double perovskite NiO6Sr2W [I4/m, #87], +1% uniaxial strain parallel to [001] | mBJ | net magnetic moment μ 0.20 μ_B/atom
CoHf4Ir2 [R-3m, #166] | TM | net magnetic moment μ 0.14 μ_B/atom
MnB4 [Pnnm], -1.5% uniaxial strain along [001] | v2-sregTM | net magnetic moment μ 0.12 μ_B/atom
Al3Co2Mn [P4/mmm, #123] | vdW-DF-cx | net magnetic moment μ 0.30 μ_B/atom
GdNdO2 [R-3m] | DFT-PBEsol | net magnetic moment μ 2.62 μ_B/atom
B2Co3Zn2 [Cmmm, #65], ferromagnetic (100) planes stacked antiferromagnetically | HISS (remark: doubtful: the cell isn't fully relaxed) | net magnetic moment μ 0.00 μ_B/atom
MoNb2ReSe8 [P3m1, #156], at the lattice parameters of Nb2MoReS8 | rVV10 | net magnetic moment μ 0.03 μ_B/atom
CoPt [R-3m, #166], at the lattice parameters of PtRu | WC | net magnetic moment μ 1.09 μ_B/atom [experiment: unstrained CoPt (P4/mmm): net moment 1.2 μB/atom]
Mn2Rh5Cu [I4/mmm], at 16 GPa | DFT-PBEsol (remark: not the ground state) | net magnetic moment μ 0.00 μ_B/atom
GdKS2 [R-3m, #166] | revPBE0 | net magnetic moment μ 1.75 μ_B/atom
FePd8 [I4/mmm, #139] | DFT (r2SCAN) | net magnetic moment μ 0.70 μ_B/atom
Mo2NiRuSi2 [R3m, #160] | DFT-PBEsol | net magnetic moment μ 0.13 μ_B/atom